Calculated properties

In the lab, Ge1 O4 Zr1 (I41/a) shows a highest zone-centre phonon of 802 cm⁻¹ (powder, Raman spectroscopy). We ran MACE-MPA-0 (machine-learned potential) on Ge1 O4 Zr1 in P2_1/c (remark: without LO-TO splitting) and found that its ω_max(Γ) is 733 cm^-1.
We ran GFN1-xTB (tight binding) on S3 Se1 W1 Zr1 in P3m1 (biaxially strained by +2.4% in the (0001) plane, cell otherwise fixed) (remark: doubtful: it relaxed to a cell whose proportions differ from the given one's by over 8%) and found that its density of states N(E) averaged over approximately EF ± 0.2 eV is 0.204 states/eV per atom, its E(ε) − E(0) is 13.26 meV per atom and its average in-plane normal stress (+ tensile, − compressive) is 4.332 GPa.